Computed values

Q: What does DFT-LDA give for TaMoO4 [Pm]?
A: The electronic DOS in a window of about ±0.2 eV centered on the Fermi energy is 0.299 states/eV per atom.

Task: estimate the GLLB-SC result for the neutral V_Hg defect (site 2 of 3) in Hg4TiGeSe8 [C2] (28-atom supercell).
Answer: calculated largest gap near EF 1.386 eV and calculated occupied-unoccupied gap 1.386 eV

Task: estimate the PET-OMat-S (machine-learned potential) result for PtNi2CuAl6 [P3m1].
Answer: V/N 14.8 Å³ per atom

Q: What does GGA-PBE give for a (110)-oriented surface of orthorhombic tridymite (silicon dioxide) [C222_1] (4.4 Å thin film)?
A: The ionization energy is 8.47 eV.
In the lab, SiO2 (amorphous) shows an ionisation energy of 9.4 eV.

Q: What does r²SCAN give for the neutral V_Bi defect in ordered Sr2Au2As0.5P0.5Bi [Imm2] (vs. pure elements, 24 atoms/cell) (remark: doubtful: it includes the strain energy of another functional's geometry)?
A: The formation energy E_f is 0.94 eV.

Task: estimate the r²SCAN result for the Ge_Pb defect (site 1 of 4) in Pb6S5Se [P2/m] (1/12 substitution).
Answer: cell parameter a 7.334 Å, unit cell dimension b 4.268 Å, c-axis lattice parameter 10.34 Å, mean dopant–neighbour distance over the 6 closest atoms 2.932 Å and volumetric strain based on volume per atom -0.473 %

Q: What does GGA-PBEsol give for the neutral V_Ti defect (8-fold site) in Ti5Ge3 [P6_3/mcm] (32-atom supercell)?
A: The electronic DOS in a window of about ±0.4 eV centered on the Fermi energy is 0.770 states/eV per atom.

Q: What does PET-OMat-S (machine-learned potential) give for a (010)-oriented surface of ordered Ga1.5Al1.5As1.5Sb0.5Bi [Cm] (6.4 Å thin film)?
A: The E_surf is 0.43 J m-2.

Q: What does r²SCAN give for SnGeSb2Te5 [Cm]?
A: The smallest interatomic separation is 2.760 Å.

Task: estimate the MACE-MPA-0 (machine-learned potential) result for a (110)-oriented surface of CoCuAl2 [P4/mmm] (12.2 Å thin film).
Answer: E_surf 1.47 J m-2

Q: What does rev-vdW-DF2 give for a neutral Se-on-Te antisite (site 2 of 3) in WMoSeTe3 [P3m1] (24-atom cell, from the pure elements)?
A: The formation energy E_f is -0.65 eV.

Task: estimate the GGA-PBE result for a (010)-oriented surface of HfTa2NbO8 [Imm2] (7.0 Å thin film).
Answer: vacuum work function 4.33 eV

Task: estimate the GGA-PBE result for the C_N defect in MoW2N3 [R32] (1/12 substitution).
Answer: ΔE_sub -0.52 eV

Task: estimate the LDA (VWN) result for a (111)-oriented surface of face-centered cubic gold (12.0 Å thin film).
Answer: electronic DOS in a window of about ±0.2 eV centered on the Fermi energy 0.319 states/eV per atom

Task: estimate the r²SCANh result for ordered Sn0.125Ge0.125Si0.75 [Cm] (remark: doubtful: it includes the strain energy of another functional's geometry).
Answer: E_mix (ref. GeSi3 and SnSi3, both C2/m) 3.363 meV atom⁻¹

Task: estimate the GGA-PBE result for a (100)-oriented surface of HfWNi4 [C2/m] (11.7 Å thin film).
Answer: electronic DOS in a window of about ±0.2 eV centered on the Fermi energy 0.681 states/eV per atom

Q: What does r²SCAN give for a (010)-oriented surface of Cd2HgSTe2 [Imm2] (6.7 Å thin film)?
A: The ionization energy is 5.40 eV.

Q: What does mBJ give for the neutral Al_i defect in Al4SiO8 [C2/m] (26-atom supercell)?
A: The maximum local spin moment is 0.058 Bohr magnetons.

Task: estimate the PBE+D3(BJ) result for the (0001) surface of hcp Mg [P63/mmc] (15.5 Å film) (remark: doubtful: it includes the strain energy of another functional's geometry).
Answer: E_surf 0.79 J m-2
As measured, Mg (P63/mmc) has a mean surface energy of 0.79 J/m².

Q: What does PBE0@PBE give for the neutral V_Al defect in AlGa2N3 [Imm2] (30-atom supercell)?
A: The calculated occupied-unoccupied gap is 1.562 eV, the net μ_spin per cell is 3 Bohr magnetons and the maximum local spin moment is 0.230 Bohr magnetons.

Q: What does GGA-PBEsol give for a (11-20)-oriented surface of ordered Ga0.2Al0.8As0.6Sb0.4 [R3m] (4.2 Å thin film)?
A: The ionization energy is 5.37 eV.

Q: What does HSE give for a (110)-oriented surface of galena (lead sulphide) (6.4 Å thin film)?
A: The calculated band gap is 0.00 eV.
When bulk PbS (Fm-3m) is measured, the band gap is 0.41 eV (bulk).

Task: estimate the GGA-PBEsol result for a (001)-oriented surface of Ta4InTe4Se4 [F-43m] (16.8 Å thin film).
Answer: electronic DOS in a window of about ±0.2 eV centered on the Fermi energy 0.415 states/eV per atom

Task: estimate the PBE+D3 result for the Cd_Ga defect in ordered In0.75Ga0.25N [Pm] (1/4 substitution) (remark: doubtful: it includes the strain energy of another functional's geometry).
Answer: ΔE_sub 2.78 eV

Task: estimate the GGA-PBEsol result for ordered ScZnAl0.5In0.5O4 [Cm] (remark: doubtful: the cell and its end members may not have kept one structure).
Answer: E_mix (ref. ScZnInO4 and ScZnAlO4, both R3m) -10.34 meV atom⁻¹

Task: estimate the r²SCAN result for Pd3B [Pnma].
Answer: electronic DOS in a window of about ±0.4 eV centered on the Fermi energy 0.371 states/eV per atom

Q: What does DFT-LDA give for a sheet of PtSTe [P3m1] (1 layer) (remark: doubtful)?
A: The ionization energy is 5.01 eV.

Q: What does r²SCAN+D3(BJ) give for the (001) surface of rock-salt BaO [Fm-3m] (8.4 Å film)?
A: The E_surf is 0.56 J m-2.

Task: estimate the LAK result for a neutral Hf-on-Nb antisite in HfTaNbC3 [P3m1] (24-atom cell, from the pure elements) (remark: doubtful: it includes the strain energy of another functional's geometry).
Answer: formation energy E_f -0.88 eV

Q: What does GGA-PBEsol give for the Fe_Sn defect in SnSi2Ge3 [P3m1] (1/4 substitution)?
A: The electronic DOS in a window of about ±0.4 eV centered on the Fermi energy is 0.256 states/eV per atom, the near-EF spin polarization is -17.25 %, the net μ_spin per cell is 2.15 Bohr magnetons and the maximum local spin moment is 1.814 Bohr magnetons.

Task: estimate the GGA-PBEsol result for AgCuGa2O4 [P-6m2].
Answer: cell parameter a 2.981 Å, c-axis lattice parameter 11.89 Å, D_calc 6.803 g cm⁻³, average nearest-neighbour interatomic distance 1.949 Å and smallest interatomic separation 1.844 Å

Q: What does HSE give for a (100)-oriented surface of marcasite-type ruthenium diantimonide [Pnnm] (15.0 Å thin film) (remark: doubtful: the step to a band edge, which was taken from another method's bands, may not hold here)?
A: The calculated band gap is 0.00 eV.
Experimentally, bulk RuSb2 (marcasite, Pnnm) has a band gap of 0.29 eV (single crystal, electrical resistivity).